Calculated properties

AgAsSe2 (R-3m) | OFR2 | volume 20.8 Å³/atom [experiment: volume 22.54 Å³/atom (diffraction)]
B20 iron monogermanide | HSEsol | formation energy 0.09 eV/atom
rock-salt strontium monoxide (Fm-3m) | LDA | electronic permittivity 3.88 [experiment: electronic permittivity 3.46 (rocksalt)]
beta-ferrous selenide (P4/nmm) | revPBE | formation energy -0.31 eV/atom [experiment: formation enthalpy -75.3 kJ/mol, or -0.39 eV/atom (298 K)]
L10 FePt (P4/mmm) | B3LYP | lattice constant a 2.788 Å | lattice constant c 3.791 Å [experiment: a = 2.724, c = 3.72 Å (diffraction)]
spinel cadmium selenochromite | PBE0 | static dielectric constant 11.0 [experiment: static permittivity 10.28 (spinel, 300 K)]
thallium vanadium sulfide (Tl3VS4) (I-43m) | rVV10 | volume 27.6 Å³/atom [experiment: volume 26.41 Å³/atom (diffraction)]
molybdenum oxide dichloride (MoOCl2) (C2/m) | revPBE (remark: it relaxed far from the starting structure) | spin moment of Mo 0.00 μB